Computed values

According to DFT-PBEsol, La4O (lanthanum oxide) in Pm-3m (-1.6% isotropic strain within the (110) plane) has a calculated VBM–CBM gap of 0.00 eV.
According to M05-2X, wurtzite cadmium selenide (under uniaxial strain of +2% in the [1-100] direction) has a calculated VBM–CBM gap of 3.79 eV. As measured, unstrained CdSe (α, P63mc) has a band gap of 1.74 eV (298 K).
At the hybrid DFT (HSE06) level, wurtzite-derived Zn2PN3 shows a calculated VBM–CBM gap of 4.19 eV. Experimentally, it has an optical gap of 3.7 eV (at an unstated temperature, by diffuse reflectance spectroscopy, on a powder).
At the HSEsol level, rhombohedral Sb2Te3 in R-3m (+1.2% shear strain between [11-20] and [0001]) shows a calculated VBM–CBM gap of 0.38 eV. When unstrained Sb2Te3 (R-3m) is measured, the band gap is 0.3 eV (300 K).
At the SOGGA level, Rb2TaNbO6 (rubidium tantalum niobium oxide) in Amm2 shows a calculated VBM–CBM gap of 2.07 eV.
According to DFT-PBEsol, intermetallic MoAl3 in P63/mmc (with the lattice vectors of TiAl3) has a calculated VBM–CBM gap of 0.00 eV. Measurements on unstrained MoAl3 (phase not stated) find a band gap of 0 eV (metallic, no gap).
At the DD-r2SCANH+SOC level, tetradymite (Bi2Te2S) (under uniaxial strain of -2% in the [11-20] direction) shows a calculated VBM–CBM gap of 0.21 eV. When unstrained Bi2Te2S (R-3m) is measured, the band gap is 0.22 eV (polycrystal, from the Seebeck coefficient against temperature).
According to hybrid DFT (HSE06), Li2Ag2TiSe4 in C222 has a calculated VBM–CBM gap of 2.05 eV.
At the DD-r2SCANH level, ordered ZnSe0.5S0.5 in P-4m2 (periodic 1/1 multilayer) shows a calculated VBM–CBM gap of 3.25 eV.
According to evGW0@PBEsol, Rb2LiIrO6 (rubidium lithium iridium oxide) in Fm-3m has a calculated VBM–CBM gap of 1.52 eV.
According to DFT-PBEsol, SiP in I4mm (on the lattice of GeP) has a calculated VBM–CBM gap of 0.00 eV. Experimentally, unstrained SiP (Cmc21) has a band gap of 1.71 eV.
According to GW (G₀W₀@r2SCAN), SrYScTe4 (strontium yttrium scandium telluride) in P2/m (+2.4% isotropic strain within the (001) plane) has a calculated VBM–CBM gap of 1.87 eV.
At the hybrid DFT (HSE06) level, Sn2PtS3Se3 in Cm ((001) in-plane biaxial strain of +2%, no out-of-plane cell relaxation) shows a calculated VBM–CBM gap of 1.65 eV.
According to AM05, Rb2NaCaF6 in Fm-3m has a calculated VBM–CBM gap of 0.00 eV.
At the DD-PBE0 level, intermetallic LiZrIrPb in F-43m shows a calculated VBM–CBM gap of 1.63 eV.
According to DFT (r2SCAN), CaCuMnGe2 in I-4m2 has a calculated VBM–CBM gap of 0.00 eV.
At the hybrid DFT (HSE06) level, magnesium tin nitride in I-42d shows a calculated VBM–CBM gap of 2.22 eV. Experimentally, MgSnN2 (alloy, Fm-3m) has a band gap of 2.3 eV.
According to hybrid DFT (HSE06), intermetallic OsIr7 in Fm-3m has a calculated VBM–CBM gap of 0.00 eV.
According to optPBE-vdW, CuHg2GaTeS3 in Cm has a calculated VBM–CBM gap of 0.00 eV.
According to DFT (LDA), platinum ditelluride in Pa-3 has a calculated VBM–CBM gap of 0.00 eV. In the lab, PtTe2 (layered 1T, P-3m1) shows a band gap of 0.5 eV (monolayer, scanning tunneling spectroscopy).
According to mBJ, ordered CaS0.75Se0.25 in Pm-3m has a calculated VBM–CBM gap of 3.27 eV.
At the DFT (r2SCAN) level, lithium peroxide in P-62m (under uniaxial strain of +2% in the [1-100] direction) shows a calculated VBM–CBM gap of 2.50 eV. Experimentally, unstrained LiO (P63/mmc) has an optical gap of 3.0 eV (powder, 295 K, UV/Vis diffuse reflectance).
According to hybrid DFT (HSE06), LiAgAlGaS4 in I-4 has a calculated VBM–CBM gap of 2.93 eV.
According to HISS+SOC, Na2HfWO6 in R-3 has a calculated VBM–CBM gap of 4.57 eV.